Simulation summary

## As2 B5 In1 P4 [#156]
DFT (PBEsol) results
remark: without LO-TO splitting
highest-frequency Γ mode without LO–TO splitting: 776 cm^-1

## C1 Si2 Sn5 [#156], P = 2 GPa
DFT (r2SCAN) results
remark: without LO-TO splitting
highest-frequency Γ mode without LO–TO splitting: 702 cm^-1

## CsAgTe [P-6m2]
PET-OMAD-S (machine-learned potential) results
remark: without LO-TO splitting
highest-frequency Γ mode without LO–TO splitting: 139 cm^-1

## Pd1 Ta4 [#69]
DFT (PBEsol) results
remark: without LO-TO splitting
highest-frequency Γ mode without LO–TO splitting: 186 cm^-1

## Hf1 Pt3 Sn3 Zr2 [#38], cell parameters taken from HfZr2Pt3Zn3
DFT (PBEsol) results
remark: without LO-TO splitting
highest-frequency Γ mode without LO–TO splitting: 254 cm^-1

## Ca1 La2 Ni2 [#65]
MACE-MPA-0 (machine-learned potential) results
remark: without LO-TO splitting
highest-frequency Γ mode without LO–TO splitting: 117 cm^-1

## Ga2 Rh3 Sr1 [#191]
hybrid DFT (HSE06) results
remark: without LO-TO splitting
highest-frequency Γ mode without LO–TO splitting: 277 cm^-1

## La2 P2 Pd1 Pt1 [#187], biaxial ε_∥ = -2%, (0001) plane
PET-OMat-S (machine-learned potential) results
remark: without LO-TO splitting
highest-frequency Γ mode without LO–TO splitting: 289 cm^-1

## NbMo4 [R-3m]
PET-OMat-S (machine-learned potential) results
remark: without LO-TO splitting
highest-frequency Γ mode without LO–TO splitting: 238 cm^-1

## Hf1 Pt1 S8 Sn2 [#12], biaxial ε_∥ = +1.5%, (100) plane
hybrid DFT (HSE06) results
remark: without LO-TO splitting
highest-frequency Γ mode without LO–TO splitting: 342 cm^-1

## In3Al2As3Sb2 [R3m], +1.5% biaxial strain in the (10-10) plane
DFT (PBEsol) results
remark: without LO-TO splitting
highest-frequency Γ mode without LO–TO splitting: 342 cm^-1

## Al6 Fe3 Hf1 Ti2 [#44]
PET-OMat-S (machine-learned potential) results
remark: without LO-TO splitting
highest-frequency Γ mode without LO–TO splitting: 411 cm^-1

## ordered GaAs0.25Sb0.75 [#156]
DFT (PBEsol) results
remark: without LO-TO splitting
highest-frequency Γ mode without LO–TO splitting: 246 cm^-1

## HP1-silicon(IV) sulfide
DFT-LDA results
remark: without LO-TO splitting
highest-frequency Γ mode without LO–TO splitting: 588 cm^-1
measured: SiS2 (bulk chain structure of edge-sharing tetrahedra, Ibam): highest zone-centre phonon = 630 cm⁻¹ (Raman)

## Ag1 Au1 Ir2 Sn8 [#139], shear strain of +2.25% between the [001] and [100] directions
DFT (r2SCAN) results
remark: without LO-TO splitting
highest-frequency Γ mode without LO–TO splitting: 169 cm^-1

## Mg4 Pd1 Sn1 [#97]
PET-OMat-S (machine-learned potential) results
remark: without LO-TO splitting
highest-frequency Γ mode without LO–TO splitting: 252 cm^-1

## 1T-platinum disulphide, shear strain of +3.38% between the [1-100] and [0001] directions
HSE06+D3 results
remark: without LO-TO splitting
highest-frequency Γ mode without LO–TO splitting: 353 cm^-1
measured: PtS2 (P-3m1): highest zone-centre phonon = 343 cm⁻¹ (film, Raman)

## gamma titanium monoaluminide
DFT (r2SCAN) results
remark: without LO-TO splitting
highest-frequency Γ mode without LO–TO splitting: 315 cm^-1

## SnPbSi [Imm2]
DFT (r2SCAN) results
remark: without LO-TO splitting
highest-frequency Γ mode without LO–TO splitting: 343 cm^-1

## FeGe2 [I4/mcm], +2.4% biaxial strain in the (110) plane
SevenNet-0 (machine-learned potential) results
remark: without LO-TO splitting
highest-frequency Γ mode without LO–TO splitting: 167 cm^-1

## Ag1 La2 Y1 [#123]
HSEsol results
remark: without LO-TO splitting
highest-frequency Γ mode without LO–TO splitting: 143 cm^-1

## V4Ir [C2/m]
MACE-MPA-0 (machine-learned potential) results
remark: without LO-TO splitting
highest-frequency Γ mode without LO–TO splitting: 266 cm^-1

## F2 Rb1 [#139], uniaxially strained by +3% along [100], zero transverse strain
DFT (r2SCAN) results
remark: without LO-TO splitting
highest-frequency Γ mode without LO–TO splitting: 420 cm^-1

## Cu1 Sn2 [#225]
PET-OMAD-S (machine-learned potential) results
remark: without LO-TO splitting
highest-frequency Γ mode without LO–TO splitting: 131 cm^-1

## Sr2Zn2Al [Immm]
hybrid DFT (HSE06) results
remark: without LO-TO splitting
highest-frequency Γ mode without LO–TO splitting: 267 cm^-1

## In3Ga2AsSb4 [R3m], -2.25% uniaxial strain along [0001], other dimensions held
DFT (PBEsol) results
remark: without LO-TO splitting
highest-frequency Γ mode without LO–TO splitting: 244 cm^-1

## Pb1 Si2 Sn3 [#44]
DFT-LDA results
remark: without LO-TO splitting
highest-frequency Γ mode without LO–TO splitting: 335 cm^-1

## Al2 Ga1 N3 [#139], P = 10 GPa
DFT (PBEsol) results
remark: without LO-TO splitting
highest-frequency Γ mode without LO–TO splitting: 740 cm^-1

## Co1 In2 Sc3 [#123]
hybrid DFT (HSE06) results
remark: without LO-TO splitting
highest-frequency Γ mode without LO–TO splitting: 263 cm^-1

## ordered In0.2Al0.8As0.8Sb0.2 [#119]
DFT (r2SCAN) results
remark: without LO-TO splitting
highest-frequency Γ mode without LO–TO splitting: 373 cm^-1

## ordered Pd2In0.5Ga0.5Al2 [#12], P = 9 GPa
DFT (PBEsol) results
remark: without LO-TO splitting
highest-frequency Γ mode without LO–TO splitting: 370 cm^-1

## Ba1 Mg5 P4 [#164]
DFT (PBEsol) results
remark: without LO-TO splitting
highest-frequency Γ mode without LO–TO splitting: 343 cm^-1